Simulation summary

According to GGA-PBE, orthorhombic Ba3HfTi2O9 (Pmm2) ((001) biaxial strain, ε = -0.8%) has a V/N of 14 A^3/atom. According to GFN1-xTB (tight binding), trigonal AgCuBr2 (P3m1) has a V/N of 28 A^3/atom. At the GGA-PBEsol level, tetragonal Hg3Zn (I4/mmm) shows a V/N of 21 A^3/atom. Measurements on unstrained CdSe (P63mc) find a volume of 28.05 Å³/atom (diffraction). According to GGA-PBEsol, cadmoselite (cadmium(II) selenide) (-2% strain applied along the [0001] axis) has a V/N of 28 A^3/atom. At the GGA-PBE level, tetragonal HfZrN2F2 (P-4m2) (+3% strain applied along the [110] axis) shows a V/N of 12 A^3/atom. According to GGA-PBEsol, monoclinic Pd2CuSn (P2_1/m) has a V/N of 15 A^3/atom. According to GGA-PBE, monoclinic La7Os2Ni2B9 (C2/m) has a V/N of 20 A^3/atom. According to PW91, orthorhombic Na2Mg2CSe (Pmm2) has a V/N of 23 A^3/atom. According to PET-MAD-S 1.6 (machine-learned potential), Cs2LiBiBr6 (Fm-3m) has a V/N of 35 A^3/atom. In experiments on AlTaO4 (Pbcn), the volume is 10.06 Å³/atom (diffraction). According to PET-MAD-S 1.6 (machine-learned potential), AlTaO4 (Pbcn) has a V/N of 10 A^3/atom. As measured, MnPtSb (F-43m) has a volume of 19.86 Å³/atom (diffraction). According to LDA, MnPtSb (F-43m) has a V/N of 19 A^3/atom. At the Tersoff (force field) level, monoclinic Ge2Si3 (Cm) shows a V/N of 21 A^3/atom. According to WC, orthorhombic GaAl3 (Cmmm) has a V/N of 16 A^3/atom. According to GGA-PBEsol, rhombohedral ScInN2 (R-3m) ((0001) biaxial strain, ε = -1.6%) has a V/N of 12 A^3/atom. At the SevenNet-l3i5 (machine-learned potential) level, cubic Ga4SbAs3 (P-43m) shows a V/N of 25 A^3/atom. According to PET-MAD-S 1.6 (machine-learned potential), hexagonal MgSc2SiO6 (P-6m2) (under 3 GPa pressure) has a V/N of 10 A^3/atom. In the lab, unstrained Ba3B6Ge2O16 (P-1) shows a volume of 11.74 Å³/atom (293 K, diffraction). According to PET-OMAD-S (machine-learned potential), triclinic Ba3B6Ge2O16 (P-1) ((001) biaxial strain, ε = +1%) has a V/N of 12 A^3/atom. According to LDA, tetragonal PtAg2Ir3 (P4mm) has a V/N of 15 A^3/atom. Measurements on unstrained V3Ge (Pm-3n) find a volume of 13.55 Å³/atom (diffraction). At the r²SCAN level, Cr3Si-type V3Ge (+2% strain applied along the [111] axis) shows a V/N of 13 A^3/atom. According to LDA, hexagonal BiSbTe4 (P-6m2) has a V/N of 31 A^3/atom. According to Stillinger-Weber (force field), trigonal CdZnSSe (P3m1) has a V/N of 24 A^3/atom. At the GGA-PBEsol level, Hf2VPtSi4 (Pm) (-1% uniaxial strain along [100]) shows a V/N of 16 A^3/atom. At the MACE-MPA-0 (machine-learned potential) level, MgZnS2 (R3m) shows a V/N of 22 A^3/atom. At the SCAN level, cubic VGe3 (Pm-3n) (remark: doubtful) shows a V/N of 16 A^3/atom.